Task: estimate the SevenNet-0 (machine-learned potential) result for orthorhombic Ga2CoFe (space group Pmc21, #26).
Answer: cell volume per atom 12.7 Å3/atom

Q: What does PBEsol give for a 2D form of BiSb3Se2Te4 (+1.6% in-plane uniaxial strain perpendicular to the shortest lattice vector, other dimensions fixed)?
A: The mean nearest-neighbour (NN) spacing is 2.970 Å, the thickness between the outermost atoms is 7.027 Å, the shortest bond length from Se to its first coordination sphere is 2.989 Å and the first-shell Se bond distance (max.) is 3.044 Å.

Task: estimate the LAK result for Sn2HfSiO8 (space group R3m).
Answer: hole effective mass (harmonic mean over directions) 3.066 m0

Q: What does PBE give for orthorhombic MnCs2S2 (space group Ibam, #72) (-1% uniaxial deformation along [001])?
A: The cell volume per atom is 33.9 Å3/atom.
In experiments on unstrained MnCs2S2 (Ibam), the volume is 33.54 Å³/atom (diffraction).

Q: What does PBE+D3(BJ) give for TaWS2Se2 (space group P3m1)?
A: The cell volume per atom is 19.3 Å3/atom.

Task: estimate the r2SCAN result for cubic Co2Hf (space group Fd-3m, #227) (under 6 GPa pressure) (remark: without LO-TO splitting).
Answer: highest-frequency Γ mode without LO–TO splitting 345 cm⁻¹

Q: What does PBE give for hexagonal GeTe (space group P63/mmc, #194)?
A: The cell volume per atom is 27.8 Å3/atom.
In the lab, GeTe (Fm-3m) shows a volume of 27.27 Å³/atom (diffraction).

Task: estimate the PBE+D3(BJ) result for tetragonal Zn5Se4Te (space group I-4m2, #119) (+1% isotropic strain within the (100) plane).
Answer: energy relative to the unstrained structure 1.697 meV per atom and ⟨σ_∥⟩ (tension positive) 1.109 GPa

Task: estimate the revPBE result for rhombohedral InAgO3 (space group R3m, #160) (remark: doubtful: it includes the strain energy of another functional's geometry).
Answer: E_form -0.49 eV/atom

Q: What does PBEsol give for zincblende ZnSe?
A: The mass density is 5.341 g/cc, the mean nearest-neighbour (NN) spacing is 2.443 Å, the a is 5.641 Å and the average Se-site bond length (4 nearest neighbors) is 2.443 Å.
In experiments on ZnSe (F-43m), the density is 5.28 g/cm³ (sphalerite) and a = 5.669 Å (cubic).

Task: estimate the PET-OMat-S (machine-learned potential) result for trigonal Mo3WN4 (space group P-3m1, #164).
Answer: Voigt–Reuss–Hill shear modulus 209.0 GPa, E_Hill 524.7 GPa and ΔE relative to the P-6m2 configuration -46.19 meV per atom

Q: What does PBE give for Ge2HfSnO6 (space group I4mm) (at 6 GPa)?
A: The average electron effective mass is 0.47 m0.

Task: estimate the PBE result for hexagonal Fe5Y (space group P6/mmm, #191) (-3% isotropic strain within the (0001) plane).
Answer: density of states within about 0.2 eV of the Fermi energy 0.861 states/eV per atom, DOS spin polarization near E_F 3.04 % and largest local spin magnetic moment μ_spin 1.911 μB

Task: estimate the LDA result for orthorhombic Ti2WVO8 (space group Pmmm, #47) (lattice fixed to that of HfWTi2O8) (remark: doubtful: the average over energy may be far from the value at the Fermi level itself, and can even change the other way).
Answer: density of states within about 0.4 eV of the Fermi energy 0.567 states/eV per atom and DOS spin polarization near E_F 38.16 %

Q: What does LAK give for Zr2SeS (space group Imm2) (remark: doubtful: it includes the strain energy of another functional's geometry)?
A: The E_form is -1.56 eV/atom.

Task: estimate the PBE result for monoclinic Mo3NbN4 (space group C2/m, #12).
Answer: cell volume per atom 10.3 Å3/atom

Q: What does PBEsol give for tetragonal GeSc2S2Te2 (space group I-4m2, #119)?
A: The cell volume per atom is 23.6 Å3/atom.

Q: What does r2SCAN give for trigonal In3P2As (space group P3m1, #156) (-1% isotropic strain within the (0001) plane)?
A: The energy relative to the unstrained structure is 2.380 meV per atom and the ⟨σ_∥⟩ (tension positive) is -1.437 GPa.

Q: What does SevenNet-l3i5 (machine-learned potential) give for tetragonal Bi2VBa (space group I4/mmm, #139)?
A: The cell volume per atom is 33.2 Å3/atom.

Q: What does r2SCAN give for Ga2BiSe4 (space group P4/nnc)?
A: The hole effective mass (harmonic mean over directions) is 0.819 m0.

Q: What does AM05 give for hexagonal VBiSe4 (space group P-6m2, #187)?
A: The computed band gap is 0.00 eV.

Q: What does PBE+D3(BJ) give for cubic GaSe (space group F-43m, #216)?
A: The mass density is 4.350 g/cc, the mean nearest-neighbour (NN) spacing is 2.642 Å, the a is 6.101 Å and the minimum nearest-neighbour distance for Ga is 2.642 Å.
Experimentally, GaSe (hexagonal, P63/mmc) has a density of 5.03 g/cm³.

Q: What does PBE0 give for trigonal HfSi4C5 (space group P3m1, #156) (lattice fixed to that of GeSi4C5)?
A: The computed band gap is 2.35 eV.

Task: estimate the PBE result for orthorhombic Al2In3As2Sb3 (space group Imm2, #44).
Answer: cell volume per atom 30.9 Å3/atom

Q: What does rev-vdW-DF2 give for orthorhombic Ta3Zr3Sb4 (space group Amm2, #38) (remark: doubtful: it includes the strain energy of another functional's geometry)?
A: The E_form is -0.15 eV/atom.

Q: What does PBE give for tetragonal CaLi2SiO4 (space group I-42m, #121) (under 2.5 GPa pressure)?
A: The average electron effective mass is 0.50 m0.

Q: What does GW (G₀W₀@PBEsol) give for cubic perovskite ZnRbF3 (space group Pm-3m, #221)?
A: The computed direct gap E_g,dir is 8.639 eV.

Q: What does PBE give for Ga5P3As2 (space group R3m) (on the lattice of Al5P3As2)?
A: The mean nearest-neighbour (NN) spacing is 2.401 Å and the average Ga-site bond length (4 nearest neighbors) is 2.423 Å.

Task: estimate the PBE result for AlCaLiF6 (LiCAF) (+2% isotropic strain within the (0001) plane).
Answer: cell volume per atom 12.3 Å3/atom
As measured, unstrained AlCaLiF6 (P-31c) has a volume of 11.63 Å³/atom (diffraction).

Task: estimate the HSE06@PBE result for trigonal Ge2SbBiTe5 (space group P3m1, #156).
Answer: computed band gap 0.66 eV

Q: What does PBEsol give for ScInO3 (space group R3c)?
A: The a is 5.410 Å, the length of lattice vector c is 14.44 Å, the mass density is 5.657 g/cc, the mean nearest-neighbour (NN) spacing is 2.074 Å, the shortest bond length from Sc to its first coordination sphere is 2.061 Å and the first-shell Sc bond distance (max.) is 2.194 Å.

Task: estimate the PET-OMAD-S (machine-learned potential) result for monoclinic Nb2Ta3C5 (space group C2/m, #12) (+1% uniaxial deformation along [010]).
Answer: energy relative to the unstrained structure 1.007 meV per atom and σ (uniaxial, tension positive) 3.070 GPa